Simulation summary

## Au7Co [Fm-3m], on the lattice of Ir7Co
GGA-PBEsol results
bulk modulus: 430 GPa

## VMnAl2 [P4/mmm], +1.5% biaxial strain in the (001) plane
r2SCAN meta-GGA results
total magnetic moment per atom: 0.83 μ_B/atom

## W3FeS4 [P-1]
MACE-MPA-0 (machine-learned potential) results
formation energy per atom: -0.34 eV/atom

## FeCoIn [I4mm]
BEEF-vdW results
DOS within ~0.2 eV of E_F: 0.754 states/eV per atom
mean carrier speed at the Fermi energy: 3.472 10⁵ m/s
spin polarization near the Fermi level: -55.15 %
maximum spin magnetic moment on a single atom: 2.640 μ_B

## NaFeH3 [P63/mmc], spins 90° spiral
GGA-PBEsol results
mean nearest-neighbor separation: 1.854 Å

## HfVSnS6 [Cm]
OFR2 results
maximum spin magnetic moment on a single atom: 1.071 μ_B

## TaMo8 [I4/mmm], at 1.5 GPa
r2SCAN meta-GGA results
unit-cell parameter a: 9.488 Å
unit-cell parameter c: 3.165 Å
density ρ: 11.05 g cm⁻³
mean nearest-neighbor separation: 2.716 Å
shortest Mo–neighbor distance in the first coordination shell: 2.690 Å
d_max from Mo to its first coordination shell: 2.765 Å

## BaAgAl2 [R-3m]
r2SCAN+SOC results
DOS within ~0.2 eV of E_F: 0.739 states/eV per atom
mean carrier speed at the Fermi energy: 4.351 10⁵ m/s

## Zr4CN [I-4m2]
MACE-MPA-0 (machine-learned potential) results
bulk modulus: 143 GPa

## ordered Mg0.25Zn0.75S0.5Se0.5 [Pmm2]
HSE06 hybrid DFT results
theoretical smallest direct gap: 2.878 eV
isotropic shear modulus μ (Hill approximation): 27.35 GPa
VRH-averaged elastic modulus E: 71.86 GPa
Poisson's ratio (Voigt–Reuss–Hill average): 0.314
polycrystalline longitudinal elastic wave velocity v_l: 4.937 km s⁻¹
aggregate shear-wave velocity V_S: 2.573 km s⁻¹

## Ni6CoSi7 [P4/mmm], -1% biaxial strain in the (100) plane
HSE06 hybrid DFT results
theoretical E_gap: 0.00 eV

## In2Au2Al3Sb7 [R3m]
HSE06 hybrid DFT results
theoretical E_gap: 0.00 eV

## NbAu [P4/mmm]
HSE06 hybrid DFT results
remark: without LO-TO splitting
highest Γ-point phonon frequency: 178 1/cm

## Cu4Ga2N [I41/amd]
GGA-PBEsol results
DOS within ~0.4 eV of E_F: 0.373 states/eV per atom

## LaLu2Ni4Zn2 [C2/m]
MS1 results
remark: doubtful: it includes the strain energy of another functional's geometry
formation energy per atom: -0.42 eV/atom

## Y2Ni3InGe4 [P-4m2]
BEEF-vdW results
remark: doubtful: it includes the strain energy of another functional's geometry
formation energy per atom: -0.53 eV/atom

## ordered Hg0.75Zn0.25Se0.5Te0.5 [R3m]
GGA-PBEsol results
density ρ: 7.449 g cm⁻³
mean nearest-neighbor separation: 2.649 Å
unit-cell parameter a: 4.398 Å
unit-cell parameter c: 43.13 Å
mean distance d_avg of the 4 nearest atoms from the Hg site: 2.710 Å

## Ba2TaSnO6 [P4/mmm]
r2SCAN meta-GGA results
density ρ: 7.668 g cm⁻³
mean nearest-neighbor separation: 2.212 Å
unit-cell parameter a: 4.153 Å
unit-cell parameter c: 8.417 Å
mean distance d_avg of the 6 nearest atoms from the Ta site: 2.037 Å

## ordered In0.6Ga0.4P0.8As0.2 [I-4m2], at 3 GPa
GFN1-xTB (tight binding) results
cell volume per atom: 23.8 Å³ per atom

## C8H4N2S2 [P21/c]
DFT-LDA results
remark: doubtful
conduction-band effective mass: 4.39 mₑ

## AgZnGa2 [Cmcm]
PET-MAD-S 1.6 (machine-learned potential) results
formation energy per atom: 0.09 eV/atom

## KPbTa2O6 [Fm-3m]
r2SCAN meta-GGA results
cell volume per atom: 13.0 Å³ per atom

## MgSnGeO5 [C2/c]
r2SCAN meta-GGA results
cell volume per atom: 11.9 Å³ per atom

## InGa3N3Sb [Cm]
r2SCAN meta-GGA results
theoretical E_gap: 0.00 eV

## antifluorite lithium selenide
r2SCAN meta-GGA results
Poisson's ratio (Voigt–Reuss–Hill average): 0.184
polycrystalline longitudinal elastic wave velocity v_l: 5.035 km s⁻¹
aggregate shear-wave velocity V_S: 3.134 km s⁻¹
Debye temperature from elastic wave velocities: 391.6 K

## Eu6Ag16C [Im-3m]
PBE+U results
total magnetic moment per atom: 1.86 μ_B/atom

## ordered Hg0.4Zn0.6Te [I-4m2], -1.5% biaxial strain in the (001) plane
r2SCAN meta-GGA results
theoretical smallest direct gap: 0.576 eV

## NiCu2 [Cmmm]
GGA-PBEsol results
cell volume per atom: 11.0 Å³ per atom

## TeO3 [P-421c]
rev-vdW-DF2 results
cell volume per atom: 12.4 Å³ per atom
experiment: TeO3 (R-3c): volume 11.35 Å³/atom (diffraction)

## Cd3STe2 [P3m1]
GGA-PBEsol results
unit-cell parameter a: 4.435 Å
unit-cell parameter c: 21.79 Å
density ρ: 5.590 g cm⁻³
mean nearest-neighbor separation: 2.667 Å

## K2LiScBr6 [I4/m]
r2SCAN meta-GGA results
theoretical smallest direct gap: 3.569 eV

## BiVSe4 [C2/m]
rev-vdW-DF2 results
formation energy per atom: -0.38 eV/atom